r²SCAN+rVV10 predicts that Ba₂Cu₂NpSe₅ (C2/m) has a hole mass (along b) of 0.70 m_e, a hole mass (at 3° from a) of 1.4 m_e and a hole mass (at 3° from the normal to the ab plane) of 7.6 m_e.

DFT (r2SCAN) gives BaGe7N10 (Pc) a hole mass (at 3° from the normal to the bc plane) of 2.2 m_e, a hole mass (along b) of 3.4 m_e and a hole mass (at 3° from c) of 12 m_e.

r²SCAN+U predicts that CsRa2Co2F9 (R3m) has a hole mass (in the ab plane) of 38 m_e.

In the lab, Hg2GeTe4 (I-4) shows a hole mass of 0.21 m_e (polycrystal, 323 K, density-of-states mass from Seebeck and Hall data). r²SCAN+rVV10 predicts that Hg₂GeTe₄ (I4̄) has a hole mass (in the ab plane) of 0.39 m_e and a hole mass (along c) of 0.43 m_e.

DFT (r2SCAN) predicts that Ba₃ScNp₂O₉ (Cm) has a hole mass (along a) of 11 m_e, a hole mass (along b) of 13 m_e and a hole mass (along c) of 38 m_e.

DFT (r2SCAN) predicts that NaTlSiO₄ (Pnma) has a hole mass (along b) of 2.6 m_e, a hole mass (along a) of 2.8 m_e and a hole mass (along c) of 5.4 m_e.

r²SCAN+rVV10 predicts that NaSrTaS₄ (P2₁/m) has a hole mass (along b) of 0.67 m_e, a hole mass (at 9° from the normal to the bc plane) of 3.6 m_e and a hole mass (at 9° from c) of 6.6 m_e.

DFT (r2SCAN) gives IrSbSe (Pca2₁) a hole mass (along b) of 0.42 m_e, a hole mass (along a) of 0.50 m_e and a hole mass (along c) of 0.61 m_e.

r²SCAN+rVV10 gives Bi₄MnS₇ (C2/m) a hole mass (at 11° from a) of 0.72 m_e, a hole mass (along b) of 1.0 m_e and a hole mass (at 11° from the normal to the ab plane) of 1.0 m_e.

DFT (r2SCAN) gives Li2CdSnS4 (Pmn21) a hole mass (along a) of 1.1 m_e, a hole mass (along c) of 2.0 m_e and a hole mass (along b) of 2.5 m_e.

r²SCAN+U+rVV10 gives RbKV2Br8 (R-3) a hole mass (in the ab plane) of 13 m_e and a hole mass (along c) of 6.5 m_e.

DFT (r2SCAN) gives Rb₃TlIn₂O₆ (C2/m) a hole mass (at 18° from [10−1]) of 2.4 m_e, a hole mass (along b) of 5.6 m_e and a hole mass (at 10° from [101]) of 6.8 m_e.